First-principles data

crystal; space group; case; expt.; theory; result
Y₉In₃N₂; P3̄m1, no. 164; iron on the indium site (Fe_In) (site 2 of 2), 1 in 6; -; DFT-PBEsol; "D(E) averaged from about 0.4 eV below to about 0.4 eV above EF 0.717 states/eV per atom; spin polarization around the Fermi energy -10.13 %; net μ_spin per cell 1.795 μ_B; maximum site-projected spin moment 2.525 μ_B"
ZrPdSb; Pnma, no. 62; -; volume 19.17 Å³/atom (diffraction); PET-OMAD-S (machine-learned potential); V/N 19 Å³ per atom